Formula & Symmetry & System & Functional & Remark & Result & experimental value \\
\hline
Al$_4$P$_2$AsSb & R3m & - & r2SCAN50 & - & calculated smallest direct gap 3.644 eV & - \\
barium aluminum oxide & I4$_1$/a & - & HSE06 & - & calculated band gap 4.1 eV & BaAl2O4 (P63): optical gap 6.5 eV (roughly, at 10 K, by ultraviolet excitation spectroscopy, on a powder) \\
Ti$_2$Mg & I4/mmm & - & HISS & - & calculated band gap 0.0 eV & - \\
Hg2SSe & P-4m2 & - & PBEsol & - & volume 27 Å³/atom & - \\
CaGa2SiN4 & I-42m & - & r2SCAN & - & mean electron effective mass 0.24 m_e & - \\
Co$_2$AlSi & Fm-3m & (110)-plane biaxial strain: -0.8% & MACE-MPA-0 (machine-learned potential) & - & lowest optical phonon at the zone centre (negative if imaginary) 235.2 cm⁻¹ & - \\
4H-metallic silver & P6$_3$/mmc & -2.4% uniaxial deformation along [11-20] & r2SCAN & without LO-TO splitting & highest zone-center phonon frequency 167 cm-1 & - \\
Ca$_2$SnTe$_3$ & P-3m1 & - & MACE-MPA-0 (machine-learned potential) & without LO-TO splitting & highest zone-center phonon frequency 201 cm-1 & - \\